Computed values

| crystal | symmetry | functional | volume [Å³/atom] | expt. |
|---|---|---|---|---|
| ScHfNiRh5 | P4/mmm | r²SCAN | 15 | - |
| AlISb | P-3m1 | rev-vdW-DF2 | 36 | - |
| Ge2SbSe6Tl | P1 | r2SCAN+rVV10 | 28 | - |
| ClH4NO3 | R3m | r2SCAN+D4 | 9 | - |
| Pb2Te4TlY | P2/m | r2SCAN+rVV10 | 34 | - |
| BrScTe4Zr | Pmm2 | r2SCAN+rVV10 | 32 | - |
| Br4GaRb | Pnma | r2SCAN+rVV10 | 35 | - |
| CuLi2PSi | Imm2 | r²SCAN | 15 | - |
| RbIn4 | I4/mmm | r²SCAN | 31 | - |
| AgNa2S3Sb | Cm | r²SCAN | 24 | - |
| HfSnO4 | Cmmm | HSE | 12 | - |
| F6NiSn | R-3 | r2SCAN+U | 13 | volume 13.18 Å³/atom (diffraction) |
| ClISn | Imma | r2SCAN+rVV10 | 37 | - |
| AlBrCl4 | P2/c | rev-vdW-DF2 | 26 | - |
| As3ISn4 | Pm-3m | r2SCAN+rVV10 | 27 | - |
| S2SbTl | C2/c | r²SCAN | 28 | S2SbTl (P-1): volume 26.66 Å³/atom (diffraction) |